With HSE, we obtain for Cl substituting for Se in beta-GaSe (space group P63/mmc) (under +2.4% of biaxial strain in the (0001) plane, 1 in 16) a calculated widest DOS gap near the Fermi level E_F of 0.744 eV and a calculated energy gap between occupied and unoccupied states of 0.000 eV. Experiment gives undoped GaSe (P63/mmc) a band gap of 1.94 eV (photoconductivity onset). Calculations on Si_P in zircon-type scandium phosphate (sublattice concentration 1/6) with GGA-PBE (remark: doubtful: the moment doesn't fit the electron count, so bands are partly filled on this k-mesh) yield a calculated widest DOS gap near the Fermi level E_F of 4.283 eV and a calculated energy gap between occupied and unoccupied states of 0.000 eV. Experiment gives undoped ScPO4 (I41/amd) an optical gap of 7.0 eV (single crystal, excitonic). With mBJ, we obtain for ordered ZnGa0.5Al1.5O4 (space group #166) a calculated widest DOS gap near the Fermi level E_F of 5.251 eV and a calculated energy gap between occupied and unoccupied states of 5.251 eV. With HSE06@PBE, we obtain for ordered In0.4Al0.6P (space group #8) a calculated widest DOS gap near the Fermi level E_F of 1.988 eV and a calculated energy gap between occupied and unoccupied states of 1.988 eV. With GGA-PBE, we obtain for CdHgSTe (space group R3m) a calculated widest DOS gap near the Fermi level E_F of 0.270 eV and a calculated energy gap between occupied and unoccupied states of 0.000 eV. Calculations on iron diarsenide (FeAs2) (space group #58) with HSE03 yield a calculated widest DOS gap near the Fermi level E_F of 1.097 eV and a calculated energy gap between occupied and unoccupied states of 1.097 eV. In the lab, it shows a band gap of 0.2 eV (marcasite/loellingite type, 300 to 550 K, thermal gap, from slope Eg/2kT, resistivity vs temperature). With HSE, we obtain for neutral V_O (site 4 of 6) in ordered Mg0.375Zn0.625O (space group #8) (supercell size: 32 atoms) a calculated widest DOS gap near the Fermi level E_F of 3.005 eV and a calculated energy gap between occupied and unoccupied states of 3.005 eV. With r2SCAN+rVV10, we obtain for neutral V_Se (site 2 of 7) in ordered MoS0.25Se1.75 (space group #6) (supercell size: 24 atoms) a calculated widest DOS gap near the Fermi level E_F of 0.352 eV and a calculated energy gap between occupied and unoccupied states of 0.352 eV. Calculations on ordered Ge0.75Si0.25O2 (space group #71) with PBE0@PBE yield a calculated widest DOS gap near the Fermi level E_F of 4.506 eV and a calculated energy gap between occupied and unoccupied states of 4.506 eV. With HSE, we obtain for neutral V_Al (site 3 of 5) in GaAl5P6 (space group #8) (supercell size: 36 atoms) a calculated widest DOS gap near the Fermi level E_F of 1.022 eV, a calculated energy gap between occupied and unoccupied states of 0.718 eV, a net spin magnetic moment per cell of 3 μB and a maximum local spin moment of 0.300 μB. Calculations on Ge_Sn in ordered Sn0.2Si0.8C (space group #160) (sublattice concentration 1/4) with PBE0@PBE yield a calculated widest DOS gap near the Fermi level E_F of 2.750 eV and a calculated energy gap between occupied and unoccupied states of 2.750 eV. Calculations on ordered W0.75Mo0.25S2 (space group #44) with r2SCAN+rVV10 yield a calculated widest DOS gap near the Fermi level E_F of 0.930 eV and a calculated energy gap between occupied and unoccupied states of 0.930 eV. Experimentally, W0.75Mo0.25S2 (alloy, P63/mmc) has an optical gap of 1.9 eV (1 layer, reflectance contrast at room temperature).